Relaxed structures from a DFT study of Bi on Te's site in CdTe (F-43m)

They can include metastable forms and reference structures, such as a clean host or a free molecule. Learned potentials proposed many of the starting structures, and made any amorphous part.

A periodic cell (BiCd27Te26, charge -1), relaxed in r2SCAN+rVV10:
54
Lattice="9.7754 0 -9.7754 0 9.7754 -9.7754 9.7754 9.7754 0" pbc="T T T"
Cd 9.814 9.811 -19.514
Cd 13.006 13.022 -19.525
Cd 16.298 16.305 -19.535
Bi 11.405 11.419 -17.914
Te 14.673 14.67 -17.936
Te 17.916 17.916 -17.926
Cd 9.768 6.543 -16.282
Cd 6.533 9.776 -16.283
Cd 13.007 9.803 -16.319
Cd 16.273 13.043 -16.291
Cd 13.039 16.281 -16.292
Te 11.41 8.138 -14.651
Te 14.667 11.387 -14.666
Te 17.921 14.649 -14.667
Te 11.392 14.664 -14.669
Te 14.66 17.911 -14.667
Te 8.133 11.407 -14.649
Cd 13.039 13.046 -13.061
Cd 9.775 3.267 -13.014
Cd 6.518 6.516 -13.036
Cd 13.029 6.528 -13.031
Cd 3.268 9.774 -13.015
Cd 9.773 9.78 -13.044
Cd 16.3 9.811 -13.034
Cd 9.803 16.297 -13.038
Te 11.413 4.897 -11.413
Te 8.145 8.14 -11.408
Te 14.673 8.146 -11.409
Te 4.896 11.41 -11.416
Te 11.407 11.405 -11.412
Te 17.927 11.39 -11.402
Te 14.661 14.65 -11.409
Te 8.149 14.669 -11.408
Te 11.4 17.913 -11.411
Cd 6.54 3.268 -9.781
Cd 3.269 6.541 -9.784
Cd 9.775 6.514 -9.781
Cd 6.5 9.778 -9.782
Cd 13.039 9.782 -9.779
Cd 9.775 13.043 -9.775
Te 8.141 4.898 -8.145
Te 4.897 8.136 -8.142
Te 11.408 8.138 -8.149
Te 8.139 11.399 -8.148
Te 14.671 11.4 -8.147
Te 11.403 14.669 -8.148
Cd 9.789 3.24 -6.547
Cd 3.258 3.266 -6.516
Cd 6.523 6.527 -6.527
Cd 9.773 9.778 -6.515
Te 4.89 4.889 -4.888
Te 8.146 8.141 -4.881
Te 11.406 11.396 -4.882
Cd 6.518 3.264 -3.254

A periodic cell (BiCd27Te26, charge +1), relaxed in r2SCAN+rVV10:
54
Lattice="9.7754 0 -9.7754 0 9.7754 -9.7754 9.7754 9.7754 0" pbc="T T T"
Bi 11.429 11.424 -17.888
Te 14.696 14.688 -17.881
Te 17.938 17.905 -17.921
Cd 9.776 6.513 -16.282
Cd 13.021 9.78 -16.28
Cd 16.286 13.006 -16.266
Cd 13.063 16.345 -16.265
Te 8.221 11.417 -14.718
Te 17.904 14.655 -14.666
Te 11.419 8.102 -14.645
Te 14.683 11.36 -14.642
Te 11.459 14.703 -14.608
Te 14.69 17.967 -14.646
Cd 6.517 6.526 -13.035
Cd 9.818 9.789 -13.046
Cd 16.316 9.793 -13.01
Cd 6.538 13.003 -13.016
Cd 13.073 13.01 -13.028
Cd 19.513 13.015 -13.047
Cd 9.764 16.306 -12.999
Te 11.346 4.929 -11.452
Te 14.684 8.128 -11.395
Te 8.116 8.199 -11.432
Te 11.424 11.397 -11.399
Te 17.937 11.374 -11.39
Te 8.154 14.619 -11.392
Te 14.674 14.657 -11.41
Te 11.413 17.896 -11.398
Te 4.835 11.412 -11.337
Cd 13.02 3.459 -9.794
Cd 3.272 6.512 -9.772
Cd 9.751 6.597 -9.802
Cd 13.044 9.769 -9.772
Cd 9.798 13.025 -9.754
Cd 16.297 13.019 -9.798
Cd 6.55 16.305 -9.78
Cd 0.056 9.798 -9.745
Cd 6.502 9.789 -9.73
Te 8.115 4.93 -8.19
Te 14.67 11.394 -8.155
Te 4.894 8.115 -8.126
Te 11.412 8.136 -8.141
Te 8.152 11.396 -8.128
Te 11.413 14.652 -8.137
Cd 6.548 0.021 -6.538
Cd 9.789 3.469 -6.511
Cd 6.511 6.527 -6.473
Cd 9.779 9.769 -6.508
Cd 13.031 13.022 -6.519
Te 4.906 4.83 -4.874
Te 8.154 8.13 -4.869
Te 11.397 11.392 -4.882
Cd 3.311 6.518 -3.26
Cd 3.245 0.014 -3.238

A periodic cell (BiCd27Te26, charge +1, atomic moments summing to 1.4 μB), relaxed in r2SCAN+rVV10 with forces of up to 0.13 eV/Å left:
54
Lattice="9.7754 0 -9.7754 0 9.7754 -9.7754 9.7754 9.7754 0" pbc="T T T"
Bi 11.396 11.367 -17.931
Te 14.674 14.668 -17.901
Te 17.932 17.921 -17.93
Cd 13.104 9.817 -16.2
Te 11.404 8.142 -14.669
Te 8.142 11.377 -14.66
Te 11.439 14.665 -14.656
Te 17.922 14.672 -14.67
Te 14.672 17.923 -14.656
Te 14.714 11.421 -14.613
Cd 6.517 6.517 -13.034
Cd 9.791 9.776 -13.019
Cd 13.042 13.037 -13.007
Cd 9.778 16.293 -13.031
Te 17.88 11.415 -11.451
Te 11.376 4.887 -11.416
Te 8.133 8.148 -11.412
Te 14.658 8.128 -11.393
Te 4.887 11.379 -11.409
Te 11.409 11.397 -11.402
Te 8.155 14.648 -11.404
Te 14.661 14.675 -11.398
Te 11.398 17.914 -11.402
Cd 3.249 6.52 -9.768
Cd 9.773 6.558 -9.781
Cd 6.522 9.779 -9.757
Cd 13.033 9.781 -9.771
Cd 19.493 9.811 -9.848
Cd 9.781 13.027 -9.769
Cd 16.273 13.031 -9.783
Cd 6.535 16.297 -9.784
Te 8.146 4.882 -8.175
Te 11.407 8.144 -8.148
Te 4.87 8.152 -8.141
Te 8.147 11.397 -8.144
Te 14.663 11.394 -8.15
Te 11.402 14.649 -8.148
Cd 6.515 6.523 -6.513
Cd 13.043 6.555 -6.515
Cd 9.78 9.781 -6.522
Cd 16.288 9.77 -6.535
Cd 6.536 13.037 -6.517
Cd 13.027 13.027 -6.525
Cd 9.78 16.293 -6.527
Cd 9.722 3.338 -6.44
Te 4.883 4.875 -4.9
Te 8.16 8.123 -4.901
Te 11.402 11.392 -4.893
Cd 6.518 3.28 -3.258
Cd 3.278 6.522 -3.262
Cd 6.526 9.731 -3.258
Cd 13.017 9.769 -3.265
Cd 9.769 13.032 -3.288
Cd 3.326 3.342 -0.06

A periodic cell (BiCd27Te26, atomic moments summing to 0.7 μB), relaxed in r2SCAN+rVV10 with forces of up to 0.11 eV/Å left:
54
Lattice="9.7754 0 -9.7754 0 9.7754 -9.7754 9.7754 9.7754 0" pbc="T T T"
Bi 11.424 11.432 -17.901
Te 14.693 14.691 -17.888
Te 17.939 17.911 -17.921
Cd 9.776 6.517 -16.282
Cd 6.555 9.795 -16.304
Cd 13.009 9.785 -16.294
Cd 16.278 13.014 -16.266
Cd 13.065 16.339 -16.265
Te 8.203 11.426 -14.7
Te 17.908 14.656 -14.664
Te 11.418 8.111 -14.648
Te 14.675 11.363 -14.648
Te 11.452 14.702 -14.616
Te 14.688 17.966 -14.646
Cd 9.807 9.788 -13.053
Cd 6.518 6.527 -13.035
Cd 3.252 9.792 -13.005
Cd 16.312 9.791 -13.013
Cd 6.536 13.001 -13.017
Cd 13.071 13.019 -13.034
Cd 19.52 13.023 -13.034
Cd 9.777 16.3 -12.999
Te 11.359 4.929 -11.444
Te 14.684 8.128 -11.395
Te 8.121 8.194 -11.428
Te 4.851 11.425 -11.355
Te 11.423 11.397 -11.403
Te 17.935 11.375 -11.392
Te 8.157 14.628 -11.391
Te 14.677 14.657 -11.406
Te 11.416 17.903 -11.396
Cd 13.003 3.414 -9.767
Cd 3.275 6.517 -9.771
Cd 9.752 6.581 -9.8
Cd 13.046 9.769 -9.774
Cd 9.798 13.021 -9.755
Cd 16.308 13.024 -9.792
Cd 6.55 16.299 -9.766
Cd 0.058 9.799 -9.741
Cd 6.494 9.789 -9.744
Te 8.121 4.928 -8.178
Te 14.673 11.396 -8.152
Te 4.892 8.125 -8.126
Te 11.411 8.139 -8.142
Te 8.146 11.396 -8.13
Te 11.414 14.654 -8.138
Cd 9.809 3.42 -6.527
Cd 6.511 6.523 -6.487
Cd 9.776 9.769 -6.508
Cd 13.035 13.023 -6.516
Te 4.904 4.843 -4.874
Te 8.153 8.129 -4.869
Te 11.398 11.395 -4.88
Cd 3.295 6.518 -3.26

A periodic cell (BiCd64Te63, charge -1), relaxed in r2SCAN+rVV10:
128
Lattice="-13.0339 0 13.0339 0 13.0339 13.0339 -13.0339 13.0339 0" pbc="T T T"
Cd -6.508 3.255 3.257
Cd -9.78 6.53 3.256
Cd -13.039 9.803 3.266
Cd -16.268 13.034 3.265
Te -4.89 4.894 4.891
Te -8.145 8.149 4.892
Te -11.396 11.395 4.904
Te -14.68 14.678 4.905
Cd -9.777 3.255 6.527
Cd -3.267 3.259 6.526
Cd -6.518 6.522 6.516
Cd -16.293 9.774 6.517
Cd -9.782 9.775 6.523
Cd -13.039 13.036 6.494
Te -8.143 4.894 8.144
Te -11.413 8.148 8.145
Te -4.884 8.149 8.148
Te -14.663 11.405 8.144
Te -8.141 11.405 8.146
Te -17.923 14.657 8.147
Te -11.405 14.665 8.132
Te -14.665 17.928 8.149
Cd -13.033 3.261 9.806
Cd -6.512 3.257 9.771
Cd -16.29 6.513 9.777
Cd -9.779 6.528 9.769
Cd -19.552 9.774 9.776
Cd -13.041 9.775 9.775
Cd -6.513 9.783 9.777
Cd -22.805 13.033 9.802
Cd -16.296 13.027 9.775
Cd -9.779 13.041 9.764
Cd -13.031 16.29 9.767
Cd -9.77 19.547 9.775
Cd -16.287 19.555 9.78
Te -11.391 4.907 11.391
Te -14.661 8.142 11.408
Te -8.141 8.151 11.402
Te -17.93 11.409 11.408
Te -11.402 11.405 11.4
Te -4.883 11.405 11.406
Te -21.169 14.679 11.392
Te -14.665 14.663 11.401
Te -8.145 14.659 11.405
Te -17.918 17.927 11.402
Te -11.41 17.922 11.407
Te -14.662 21.183 11.406
Cd -16.263 3.262 13.033
Cd -13.034 6.494 13.032
Cd -6.508 6.528 13.038
Cd -22.804 9.801 13.03
Cd -16.295 9.777 13.026
Cd -9.778 9.77 13.036
Cd -19.58 13.037 13.032
Cd -13.037 13.031 13.03
Cd -6.505 13.04 13.04
Cd -16.301 16.288 13.036
Cd -9.773 16.294 13.033
Cd -6.516 19.548 13.029
Cd -13.029 19.564 13.042
Cd -16.293 22.809 13.044
Cd -26.032 13.063 13.07
Cd -22.839 16.271 13.062
Te -21.165 17.94 14.648
Te -14.677 4.907 14.674
Te -17.925 8.149 14.654
Te -11.404 8.135 14.661
Te -21.168 11.393 14.673
Te -14.665 11.403 14.664
Te -8.144 11.404 14.661
Bi -24.438 14.67 14.668
Te -17.936 14.665 14.663
Te -11.405 14.659 14.663
Te -4.872 14.665 14.665
Te -14.663 17.92 14.659
Te -8.146 17.922 14.67
Te -17.918 21.182 14.672
Te -11.404 21.198 14.665
Te -14.674 24.43 14.658
Cd -16.3 6.528 16.287
Cd -19.548 9.774 16.287
Cd -13.03 9.769 16.288
Cd -16.303 13.039 16.287
Cd -9.773 13.031 16.295
Cd -22.839 13.061 16.265
Cd -26.049 16.265 16.264
Cd -19.581 16.296 16.292
Cd -13.035 16.294 16.294
Cd -22.809 19.525 16.291
Cd -16.293 19.548 16.298
Cd -19.552 22.808 16.299
Te -14.667 8.152 17.925
Te -17.921 11.403 17.923
Te -11.406 11.404 17.924
Te -21.167 14.652 17.933
Te -14.663 14.658 17.922
Te -8.144 14.663 17.925
Te -24.453 17.935 17.93
Te -17.925 17.914 17.919
Te -11.4 17.921 17.923
Te -21.185 21.175 17.918
Te -14.661 21.179 17.921
Te -17.92 24.438 17.921
Cd -22.809 16.296 19.518
Cd -19.552 19.548 19.548
Cd -13.028 6.524 19.554
Cd -16.291 9.782 19.551
Cd -19.544 13.044 19.555
Cd -13.028 13.039 19.562
Cd -16.291 16.297 19.552
Cd -13.038 19.549 19.552
Cd -22.805 22.807 19.552
Cd -19.55 26.061 19.554
Te -14.663 11.402 21.182
Te -17.917 14.668 21.183
Te -11.403 14.665 21.195
Te -21.184 17.915 21.175
Te -14.659 17.915 21.184
Te -24.432 21.178 21.183
Te -17.922 21.175 21.181
Te -21.184 24.438 21.183
Cd -16.291 13.042 22.809
Cd -19.551 16.296 22.808
Cd -26.058 22.807 22.807
Te -14.67 14.651 24.432
Te -17.919 17.915 24.441
Te -21.182 21.179 24.441
Te -24.447 24.428 24.428

A periodic cell (BiCd64Te63, charge +1, atomic moments summing to 1.3 μB), relaxed in r2SCAN+rVV10:
128
Lattice="-13.0339 0 13.0339 0 13.0339 13.0339 -13.0339 13.0339 0" pbc="T T T"
Cd -9.788 9.785 0.013
Cd -13.026 9.783 3.247
Cd -0.072 3.35 3.343
Cd -3.266 6.52 3.26
Cd -6.52 9.772 3.263
Cd -9.717 13.07 3.351
Te -4.886 4.883 4.884
Te -8.147 8.139 4.888
Te -11.395 11.399 4.894
Te -14.659 14.634 4.885
Cd -3.262 3.264 6.52
Cd -6.517 6.514 6.517
Cd -0.004 6.521 6.525
Cd -16.289 9.777 6.515
Cd -9.768 9.766 6.522
Cd -3.257 9.761 6.513
Cd -13.015 13.019 6.536
Cd -6.485 13.002 6.55
Cd -9.761 16.291 6.555
Te -8.15 4.884 8.147
Te -11.41 8.147 8.145
Te -4.888 8.137 8.146
Te -14.667 11.406 8.149
Te -17.921 14.66 8.144
Te -14.661 17.916 8.146
Te -8.149 11.392 8.156
Te -11.404 14.663 8.158
Cd -3.289 13.003 9.745
Cd -6.515 3.263 9.771
Cd -16.294 6.523 9.773
Cd -9.772 6.524 9.764
Cd -3.26 6.514 9.775
Cd -19.553 9.778 9.78
Cd -13.034 9.78 9.775
Cd -6.52 9.76 9.778
Cd -0.009 9.767 9.771
Cd -16.291 13.036 9.782
Cd -9.772 13.031 9.783
Cd -13.034 16.293 9.786
Cd -6.523 16.296 9.785
Cd -9.778 19.558 9.792
Te -11.429 4.899 11.388
Te -8.153 8.136 11.409
Te -14.668 8.155 11.402
Te -17.927 11.409 11.409
Te -11.408 11.403 11.402
Te -4.897 11.392 11.406
Te -21.189 14.646 11.409
Te -14.662 14.66 11.408
Te -8.146 14.661 11.408
Te -17.924 17.916 11.406
Te -11.403 17.92 11.409
Te -14.664 21.172 11.405
Cd -9.718 3.346 12.973
Cd -13.03 6.55 13.03
Cd -6.505 6.526 13.029
Cd -16.296 9.782 13.035
Cd -9.771 9.786 13.029
Cd -3.26 9.77 13.026
Cd -13.031 13.033 13.036
Cd -6.522 13.03 13.032
Cd -16.285 16.294 13.034
Cd -9.777 16.289 13.037
Cd -3.287 16.288 13.022
Cd -13.033 19.547 13.035
Cd -6.53 19.556 13.038
Cd -19.543 13.028 13.055
Te -14.665 4.888 14.633
Bi -24.418 14.635 14.642
Te -14.661 24.439 14.647
Te -17.924 8.148 14.66
Te -11.404 8.162 14.662
Te -21.195 11.421 14.682
Te -14.665 11.404 14.659
Te -8.143 11.403 14.665
Te -17.913 14.665 14.665
Te -11.404 14.658 14.663
Te -4.896 14.662 14.661
Te -21.164 17.933 14.684
Te -14.66 17.921 14.664
Te -8.149 17.919 14.663
Te -17.917 21.183 14.666
Te -11.406 21.175 14.664
Cd -9.769 6.552 16.285
Cd -13.038 9.786 16.293
Cd -6.513 9.781 16.29
Cd -16.287 13.031 16.293
Cd -9.776 13.033 16.289
Cd -3.271 13.019 16.269
Cd -19.521 16.297 16.3
Cd -13.031 16.29 16.289
Cd -6.524 16.291 16.292
Cd -9.777 19.546 16.292
Cd -16.279 19.559 16.289
Te -14.657 8.136 17.914
Te -17.914 11.394 17.918
Te -11.403 11.404 17.919
Te -14.663 14.663 17.918
Te -8.147 14.659 17.919
Te -24.401 17.928 17.93
Te -17.91 17.941 17.924
Te -11.406 17.92 17.919
Te -21.174 21.188 17.924
Te -14.654 21.197 17.914
Te -17.917 24.44 17.921
Te -21.121 14.686 17.98
Cd -9.777 9.781 19.549
Cd -13.036 13.033 19.542
Cd -6.52 13.033 19.546
Cd -16.285 16.298 19.543
Cd -9.775 16.293 19.541
Cd -13.031 19.557 19.538
Cd -19.547 19.559 19.554
Te -14.662 11.394 21.169
Te -17.921 14.679 21.18
Te -11.405 14.662 21.17
Te -21.175 17.942 21.195
Te -14.664 17.939 21.169
Te -24.434 21.18 21.18
Te -17.921 21.191 21.182
Te -21.18 24.438 21.181
Cd -9.793 13.023 22.796
Cd -13.041 16.293 22.778
Te -14.714 14.683 24.383
Te -17.93 17.938 24.438
Te -21.189 21.198 24.45
Te -24.454 24.445 24.442
Cd -13.105 13.068 25.999

A periodic cell (BiCd64Te63, atomic moments summing to 0.7 μB), relaxed in r2SCAN+rVV10:
128
Lattice="-13.0339 0 13.0339 0 13.0339 13.0339 -13.0339 13.0339 0" pbc="T T T"
Cd -3.231 0.016 3.238
Cd -3.28 6.537 3.264
Cd -6.516 9.766 3.263
Cd -9.792 13.03 3.263
Te -14.598 14.697 4.82
Te -4.884 4.878 4.885
Te -8.143 8.132 4.891
Te -11.399 11.374 4.9
Cd -6.517 0.012 6.515
Cd -6.514 6.505 6.519
Cd -0.01 6.543 6.538
Cd -16.294 9.79 6.51
Cd -9.766 9.76 6.524
Cd -3.261 9.773 6.518
Cd -13.019 13.046 6.486
Cd -6.502 13.023 6.533
Cd -16.268 16.278 6.491
Te -8.15 4.879 8.15
Te -11.42 8.15 8.142
Te -4.889 8.137 8.146
Te -14.666 11.435 8.125
Te -17.924 14.682 8.144
Te -11.402 14.666 8.136
Te -14.664 17.913 8.14
Te -8.147 11.397 8.152
Cd -9.795 0.012 9.798
Cd -9.772 6.536 9.755
Cd -19.559 9.79 9.775
Cd -13.041 9.803 9.756
Cd -6.517 9.771 9.777
Cd -0.006 9.765 9.771
Cd -16.3 13.042 9.772
Cd -9.777 13.036 9.768
Cd -3.269 13.025 9.766
Cd -19.577 16.279 9.797
Cd -13.03 16.289 9.771
Cd -16.296 19.539 9.773
Te -11.461 4.938 11.359
Te -8.154 8.147 11.407
Te -14.693 8.193 11.379
Te -17.949 11.437 11.407
Te -11.409 11.412 11.399
Te -4.892 11.397 11.405
Te -14.669 14.669 11.402
Te -8.147 14.662 11.399
Te -17.932 17.915 11.406
Te -11.405 17.919 11.4
Te -14.668 21.167 11.401
Te -21.248 14.696 11.465
Cd -9.816 3.425 13.037
Cd -6.505 6.536 13.029
Cd -13.065 6.573 13.008
Cd -22.807 9.777 13.033
Cd -16.317 9.804 13.031
Cd -9.782 9.784 13.032
Cd -26.041 13.041 13.03
Cd -13.04 13.038 13.031
Cd -6.515 13.037 13.03
Cd -16.299 16.291 13.039
Cd -9.776 16.29 13.03
Cd -13.033 19.548 13.035
Cd -16.292 22.803 13.031
Cd -19.589 13.046 13.054
Te -14.699 4.937 14.624
Te -14.662 24.43 14.648
Te -17.929 8.151 14.652
Te -11.411 8.153 14.658
Te -21.178 11.385 14.677
Te -14.671 11.411 14.662
Te -8.149 11.412 14.659
Bi -24.442 14.657 14.677
Te -17.934 14.666 14.665
Te -11.411 14.665 14.66
Te -4.885 14.669 14.656
Te -14.67 17.922 14.663
Te -8.149 17.922 14.657
Te -21.161 17.962 14.696
Te -17.922 21.187 14.67
Te -11.406 21.18 14.661
Cd -13.003 3.431 16.271
Cd -9.764 6.564 16.309
Cd -13.038 9.783 16.288
Cd -6.506 9.804 16.292
Cd -16.302 13.037 16.293
Cd -9.78 13.039 16.291
Cd -19.567 16.273 16.311
Cd -13.041 16.292 16.292
Cd -6.519 16.293 16.284
Cd -16.299 19.548 16.296
Cd -9.78 19.55 16.288
Cd -13.04 22.811 16.289
Te -14.665 8.15 17.918
Te -17.92 11.397 17.921
Te -11.411 11.41 17.92
Te -21.164 14.636 17.942
Te -14.671 14.664 17.922
Te -8.15 14.669 17.918
Te -17.934 17.923 17.92
Te -11.412 17.924 17.92
Te -21.166 21.221 17.935
Te -14.672 21.183 17.92
Te -17.906 24.47 17.914
Te -24.4 17.975 17.965
Cd -22.785 16.278 19.546
Cd -16.304 16.294 19.545
Cd -9.786 16.293 19.549
Cd -13.044 19.551 19.546
Cd -9.776 9.801 19.562
Cd -13.04 13.036 19.552
Cd -19.551 19.561 19.55
Te -14.665 11.397 21.177
Te -17.921 14.664 21.183
Te -11.414 14.667 21.182
Te -21.173 17.925 21.177
Te -14.679 17.928 21.173
Te -24.428 21.186 21.183
Te -17.928 21.2 21.175
Te -21.185 24.469 21.191
Cd -19.551 16.294 22.808
Cd -13.072 16.276 22.8
Cd -22.805 19.548 22.807
Cd -16.305 19.562 22.8
Te -14.68 14.641 24.424
Te -17.923 17.926 24.431
Te -21.18 21.182 24.433
Te -24.444 24.413 24.425
Cd -16.291 16.281 26.043
Cd -19.554 19.55 26.061

A periodic cell (BiCd27Te26, charge +1, net moment 2 μB), relaxed in HSE06:
54
Lattice="9.7754 0 -9.7754 0 9.7754 -9.7754 9.7754 9.7754 0" pbc="T T T"
Bi 11.393 11.313 -17.934
Te 14.678 14.663 -17.884
Te 17.929 17.924 -17.94
Cd 13.159 9.799 -16.151
Te 11.41 8.151 -14.671
Te 8.142 11.359 -14.661
Te 17.934 14.689 -14.674
Te 14.67 17.921 -14.661
Te 14.73 11.443 -14.597
Te 11.451 14.664 -14.647
Cd 6.518 6.521 -13.034
Cd 9.797 9.768 -13.008
Cd 13.046 13.036 -12.987
Cd 9.771 16.289 -13.03
Te 17.861 11.428 -11.47
Te 11.369 4.879 -11.416
Te 8.14 8.142 -11.405
Te 14.652 8.118 -11.396
Te 4.889 11.359 -11.412
Te 11.407 11.396 -11.398
Te 8.148 14.643 -11.406
Te 14.657 14.69 -11.389
Te 11.392 17.917 -11.408
Cd 3.239 6.53 -9.761
Cd 9.78 6.552 -9.772
Cd 6.536 9.77 -9.751
Cd 13.037 9.78 -9.775
Cd 9.782 13.033 -9.77
Cd 16.261 13.029 -9.785
Cd 6.53 16.293 -9.782
Te 8.145 4.874 -8.18
Te 11.406 8.146 -8.148
Te 4.871 8.158 -8.136
Te 8.152 11.397 -8.146
Te 14.658 11.396 -8.149
Te 11.403 14.654 -8.148
Cd 0.013 6.529 -6.538
Cd 6.51 6.518 -6.517
Cd 13.036 6.558 -6.52
Cd 9.777 9.78 -6.519
Cd 16.277 9.765 -6.546
Cd 6.559 13.036 -6.51
Cd 13.029 13.032 -6.524
Cd 9.656 3.404 -6.364
Te 4.886 4.871 -4.895
Te 8.157 8.116 -4.905
Te 11.403 11.395 -4.897
Cd 6.517 3.275 -3.26
Cd 3.267 6.518 -3.267
Cd 6.521 9.713 -3.26
Cd 13.008 9.763 -3.279
Cd 9.766 13.03 -3.298
Cd 3.404 3.407 -0.131
Cd 9.67 9.793 -0.123

A periodic cell (BiCd27Te26, net moment 1 μB), relaxed in HSE06:
54
Lattice="9.7754 0 -9.7754 0 9.7754 -9.7754 9.7754 9.7754 0" pbc="T T T"
Bi 11.421 11.385 -17.903
Te 14.696 14.696 -17.88
Te 17.934 17.906 -17.917
Cd 9.779 6.514 -16.282
Cd 13.031 9.762 -16.271
Cd 16.288 13.015 -16.268
Te 8.21 11.428 -14.709
Te 17.913 14.658 -14.662
Te 11.413 8.109 -14.643
Te 14.682 11.371 -14.641
Te 11.459 14.707 -14.615
Te 14.688 17.964 -14.646
Cd 6.521 6.528 -13.032
Cd 9.806 9.786 -13.046
Cd 16.31 9.78 -13.016
Cd 6.534 13.011 -13.02
Cd 13.069 13.02 -13.026
Cd 19.526 13.024 -13.037
Cd 9.772 16.301 -13.004
Te 11.356 4.934 -11.447
Te 14.68 8.127 -11.396
Te 8.125 8.191 -11.422
Te 11.42 11.394 -11.399
Te 17.927 11.382 -11.401
Te 8.155 14.632 -11.393
Te 14.677 14.659 -11.403
Te 11.419 17.897 -11.402
Te 4.841 11.427 -11.348
Cd 13.015 3.445 -9.776
Cd 3.275 6.514 -9.767
Cd 9.755 6.58 -9.796
Cd 0.033 9.776 -9.766
Cd 13.049 9.77 -9.773
Cd 9.795 13.025 -9.756
Cd 16.303 13.024 -9.789
Cd 6.546 16.299 -9.772
Cd 6.5 9.787 -9.744
Te 8.119 4.93 -8.182
Te 4.898 8.121 -8.129
Te 11.408 8.145 -8.144
Te 8.151 11.394 -8.133
Te 14.672 11.399 -8.148
Te 11.415 14.653 -8.137
Cd 6.549 0.017 -6.53
Cd 3.262 3.251 -6.514
Cd 9.798 3.45 -6.515
Cd 6.512 6.523 -6.486
Cd 13.061 6.57 -6.493
Cd 9.777 9.769 -6.504
Te 4.902 4.849 -4.876
Te 8.152 8.128 -4.873
Te 11.402 11.398 -4.882
Cd 3.295 6.519 -3.261
Cd 3.25 0.014 -3.237

A periodic cell (BiCd27Te26, charge -1), relaxed in HSE06:
54
Lattice="9.7754 0 -9.7754 0 9.7754 -9.7754 9.7754 9.7754 0" pbc="T T T"
Cd 9.814 9.811 -19.514
Cd 13.006 13.022 -19.525
Cd 16.298 16.305 -19.535
Bi 11.405 11.419 -17.914
Te 14.673 14.67 -17.936
Te 17.916 17.916 -17.926
Cd 9.768 6.543 -16.282
Cd 6.533 9.776 -16.283
Cd 13.007 9.803 -16.319
Cd 16.273 13.043 -16.291
Cd 13.039 16.281 -16.292
Te 11.41 8.138 -14.651
Te 14.667 11.387 -14.666
Te 17.921 14.649 -14.667
Te 11.392 14.664 -14.669
Te 14.66 17.911 -14.667
Te 8.133 11.407 -14.649
Cd 13.039 13.046 -13.061
Cd 9.775 3.267 -13.014
Cd 6.518 6.516 -13.036
Cd 13.029 6.528 -13.031
Cd 3.268 9.774 -13.015
Cd 9.773 9.78 -13.044
Cd 16.3 9.811 -13.034
Cd 9.803 16.297 -13.038
Te 11.413 4.897 -11.413
Te 8.145 8.14 -11.408
Te 14.673 8.146 -11.409
Te 4.896 11.41 -11.416
Te 11.407 11.405 -11.412
Te 17.927 11.39 -11.402
Te 14.661 14.65 -11.409
Te 8.149 14.669 -11.408
Te 11.4 17.913 -11.411
Cd 6.54 3.268 -9.781
Cd 3.269 6.541 -9.784
Cd 9.775 6.514 -9.781
Cd 6.5 9.778 -9.782
Cd 13.039 9.782 -9.779
Cd 9.775 13.043 -9.775
Te 8.141 4.898 -8.145
Te 4.897 8.136 -8.142
Te 11.408 8.138 -8.149
Te 8.139 11.399 -8.148
Te 14.671 11.4 -8.147
Te 11.403 14.669 -8.148
Cd 9.789 3.24 -6.547
Cd 3.258 3.266 -6.516
Cd 6.523 6.527 -6.527
Cd 9.773 9.778 -6.515
Te 4.89 4.889 -4.888
Te 8.146 8.141 -4.881
Te 11.406 11.396 -4.882
Cd 6.518 3.264 -3.254

A periodic cell (BiCd27Te26, net moment 1 μB), relaxed in HSE06:
54
Lattice="9.7754 0 -9.7754 0 9.7754 -9.7754 9.7754 9.7754 0" pbc="T T T"
Bi 11.392 11.321 -17.905
Te 14.68 14.675 -17.888
Te 17.912 17.897 -17.924
Cd 9.776 6.521 -16.292
Te 8.196 11.435 -14.72
Te 14.675 11.384 -14.651
Te 17.92 14.657 -14.665
Te 14.682 17.941 -14.658
Te 11.406 8.116 -14.648
Te 11.436 14.689 -14.639
Cd 9.787 9.792 -13.06
Cd 6.518 6.516 -13.034
Cd 16.296 9.785 -13.029
Cd 6.512 13.017 -13.033
Cd 13.049 13.025 -13.034
Te 11.366 4.905 -11.427
Te 14.665 8.136 -11.403
Te 8.136 8.171 -11.43
Te 4.84 11.408 -11.362
Te 11.405 11.398 -11.41
Te 17.913 11.389 -11.413
Te 8.136 14.638 -11.409
Te 14.665 14.655 -11.409
Te 11.408 17.886 -11.425
Cd 13.018 3.389 -9.768
Cd 3.265 6.519 -9.777
Cd 9.76 6.563 -9.791
Cd 6.513 9.777 -9.762
Cd 13.039 9.785 -9.778
Cd 9.783 13.037 -9.774
Cd 16.291 13.027 -9.79
Te 8.117 4.92 -8.185
Te 11.407 8.147 -8.152
Te 4.907 8.115 -8.146
Te 8.149 11.398 -8.148
Te 14.666 11.4 -8.148
Te 11.405 14.657 -8.149
Cd 9.815 3.409 -6.564
Cd 6.538 0.012 -6.527
Cd 6.52 6.523 -6.498
Cd 13.045 6.555 -6.504
Cd 3.281 9.751 -6.5
Cd 9.778 9.778 -6.516
Cd 6.522 13.019 -6.499
Cd 13.033 13.038 -6.524
Te 4.889 4.865 -4.883
Te 8.147 8.14 -4.885
Te 11.406 11.4 -4.891
Cd 3.273 6.518 -3.253
Cd 9.764 6.516 -3.256
Cd 13.023 9.774 -3.256
Cd 9.76 13.021 -3.264
Cd 6.519 6.517 -0.005
Cd 9.772 9.751 -0.027
